Computed values

At the DFT-LDA level, rhombohedral Zr3TiZn8 [R3m, no. 160] (uniaxial [0001] strain of +2.25%, laterally clamped) shows an electronic density of states near the Fermi level (within about 0.4 eV) of 1.025 states/eV per atom. At the r2SCAN meta-GGA level, tetragonal NaGa2 [I4/mmm, no. 139] shows a ΔH_f of -0.06 eV atom⁻¹. According to r2SCAN meta-GGA, Ga3AlAs3Sb [Pmm2] has a volume per atom of 24.3 Å3/atom. According to DFT-LDA, hexagonal Ni6BSi2 [P-62m, no. 189] (+0.8% biaxial strain parallel to (10-10)) has an electronic density of states near the Fermi level (within about 0.2 eV) of 0.433 states/eV per atom, a strain energy E_s of 1.253 meV atom⁻¹ and a mean in-plane stress σ_∥ (positive = tensile) of 2.468 GPa. At the mBJ level, Cs3As [Fm-3m] shows a harmonic average of the effective mass of holes over crystal directions of 1.024 m_0. According to PBE+D3(BJ), trigonal WMoSe4 [P-3m1, no. 164] (-0.5% uniaxial deformation along [11-20]) has a calculated electronic band gap of 0.76 eV. Measurements on Mo0.5W0.5Se2 (monolayer, P63/mmc) find an optical gap of 1.63 eV (monolayer, 12 K, photoluminescence). According to PBE0, RbZn4As3 [P4/mmm] (-0.75% biaxial strain in the (001) plane) has a calculated electronic band gap of 1.34 eV. As measured, unstrained RbZn4As3 (P4/mmm) has a band gap of 0.58 eV (polycrystal, Arrhenius fit of intrinsic resistivity above 595 K). According to PET-MAD-S 1.6 (machine-learned potential), Al3InAs4 [P-43m] (on the lattice of InGa3As4) (remark: without LO-TO splitting) has a highest phonon wavenumber at q = 0 (without LO–TO splitting) of 361 cm^-1. According to CHGNet 0.3.0 (machine-learned potential), merenskyite (palladium ditelluride) has a volume per atom of 25.4 Å3/atom. Experimentally, PdTe2 (P-3m1) has a volume of 23.90 Å³/atom (113 K, diffraction). According to PET-OMat-S (machine-learned potential), trigonal Cd3Zn3TeS2Se3 [P31m, no. 157] has a ΔH_f of -0.62 eV atom⁻¹. According to DFT (PBEsol), monoclinic PdPt3Se3Te [Pm, no. 6] (fixed PdPt3S3Te cell) has a calculated electronic band gap of 0.00 eV. At the DFT (PBE) level, rhombohedral Y2Sc4InN7 [R3m, no. 160] (+3% biaxial strain parallel to (11-20)) (remark: doubtful: the gap is so narrow that the bands may be inverted) shows a harmonic average of the effective mass of holes over crystal directions of 0.434 m_0.